1. HfZrTi2O8 (space group Pmm2): LDA (remark: doubtful) direction-averaged hole mass mh (harmonic mean) 1.113 m_e
2. HfZrNb₂Si₄ (space group No. 47): PBEsol formation energy per atom -0.48 eV atom⁻¹
3. GaB₃N₃P (space group No. 25): PBE+D3(BJ) effective mass of electrons 0.55 m_e
4. MgAl₂TiO₆ (space group No. 123): MACE-MPA-0 (machine-learned potential) (remark: without LO-TO splitting) ω_max(Γ) 856 cm⁻¹
5. SrCaZr₂O₆ (space group No. 121): PBE theoretical band-gap energy 3.86 eV
6. CdZnW2O8 (space group P2): MACE-MPA-0 (machine-learned potential) (remark: without LO-TO splitting) ω_max(Γ) 844 cm⁻¹
7. TiBiFe₂O₆ (space group No. 146): PBE magnetization M 0.01 μB/atom
8. Hf₄SSe₇ (space group No. 8): MACE-MPA-0+D3(BJ) (machine-learned potential) incompressibility 34 GPa
9. GaAl₂N₂As (space group No. 44): PET-OMat-S (machine-learned potential) Debye temperature from elastic constants 554.0 K
10. PbFe₂ZrO₆ (space group No. 146), +2% axial strain along [0001] at fixed cross-section: PBE ⟨dNN⟩ 2.030 Å, shortest Fe–X distance (X in the first shell) 1.928 Å, longest Fe bond length in the first coordination shell 2.193 Å
11. MgZnGaAl3O8 (space group R3m), -1.6% biaxial strain in the (0001) plane: PBEsol effective mass of electrons 0.34 m_e
12. ZrHf₅N₆ (space group No. 12): PBE average of the 6 shortest interatomic distances from the Hf site 2.265 Å
13. H2NiO2 (space group P-3m1): rev-vdW-DF2 maximum spin magnetic moment on a single atom 1.587 μB; vs lab value: ordered moment = 2 μB (beta, brucite type, powder, for Ni, neutron diffraction)
14. YScO₃ (yttrium scandate) (space group No. 155): vdW-DF-cx theoretical lowest direct bandgap 4.439 eV
15. cubic cesium hexafluoroaluminate (space group No. 225), uniaxial strain ε = +1% along [111]: RPBE ΔE vs. the undeformed cell 0.033 meV/atom, σ (uniaxial, tension positive) 0.042 GPa
16. TaMoIn₆ (space group No. 123), +1.5% isotropic strain within the (100) plane: PBE+rVV10L magnetization M 0.12 μB/atom
17. LaY4P5 (space group R-3m): r2SCAN density of states N(E) averaged over approximately EF ± 0.2 eV 0.072 states/eV per atom
18. WSnSe₄ (space group No. 187), (0001) plane strained biaxially by +2.4%, remaining dimensions unchanged: LDA (remark: doubtful) ΔE vs. the undeformed cell 13.64 meV/atom
19. AgGaSeTe, two-dimensional (2D) nanosheet: PBE (remark: doubtful) workfunction 5.18 eV
20. wurtzite-derived zinc silicon nitride: SevenNet-0 (machine-learned potential) V/N 10.6 Å³ per atom
21. AgMn3F10 (space group Fddd): PBE+U V/N 14.6 Å³ per atom
22. Re₂VS₄Se₂, two-dimensional (2D) nanosheet: r2SCAN (remark: doubtful: it includes the strain energy of another functional's geometry) formation energy per atom -0.62 eV atom⁻¹
23. WMo₇ (space group No. 10): LDA formation energy per atom 0.00 eV atom⁻¹
24. MgSn5O6 (space group Pm): LDA effective mass of electrons 0.48 m_e
25. La4Y2O9 (space group C2/m), -1.5% biaxial strain in the (001) plane: PBE direction-averaged hole mass mh (harmonic mean) 1.671 m_e
26. LaScFe4 (space group F-43m), +1% uniaxial strain along [001]: PBEsol calculated density 7.566 g cm⁻³, ⟨dNN⟩ 2.631 Å, shortest Fe–X distance (X in the first shell) 2.480 Å, longest Fe bond length in the first coordination shell 2.531 Å, ⟨ε⊥⟩ -0.354 %
27. cubic perovskite magnesium metastannate: PBE ν_VRH 0.304, longitudinal sound velocity vl (polycrystalline) 7.153 km s⁻¹, transverse sound velocity vt of the polycrystalline aggregate 3.798 km s⁻¹, Debye temperature from elastic constants 537.0 K
28. Mg2Pd3O8 (space group P63mc): r2SCAN+rVV10 (remark: doubtful: the k-points may have missed a band edge, or a crossing of bands) direction-averaged hole mass mh (harmonic mean) 4.057 m_e
29. Ba₂SrTi₃O₉ (space group No. 99), +0.5% isotropic strain within the (100) plane: PBE direction-averaged hole mass mh (harmonic mean) 1.287 m_e, ΔE vs. the undeformed cell 0.288 meV/atom, mean in-plane stress (negative in compression) 0.930 GPa
30. RePdAgIn (space group No. 216), under an applied pressure of 4 GPa: PET-OMat-S (machine-learned potential) lowest optical phonon frequency at Γ (imaginary shown as negative) 100.2 cm⁻¹
31. YSc₂N₃ (space group No. 164): PET-MAD-S 1.6+D3(BJ) (machine-learned potential) V/N 12.2 Å³ per atom
32. Sc3GaN4 (space group P4/mmm): SevenNet-0 (machine-learned potential) elastic modulus C44 122.9 GPa, ν_VRH 0.267, longitudinal sound velocity vl (polycrystalline) 8.946 km s⁻¹, transverse sound velocity vt of the polycrystalline aggregate 5.047 km s⁻¹, Debye temperature from elastic constants 750.6 K